DFT results

formula	space group	system	method	average volume per atom [Å³ per atom]	experimental value
1T-palladium ditelluride	-	(0001)-plane biaxial strain: -2.4%	PET-MAD-S 1.6 (machine-learned potential)	24.9	unstrained PdTe2 (P-3m1): volume = 23.90 Å³/atom (113 K, diffraction)
wurtzite gallium monophosphide	P6$_{3}$mc	-	AM05	20.1	GaP (F-43m): volume = 20.24 Å³/atom (diffraction)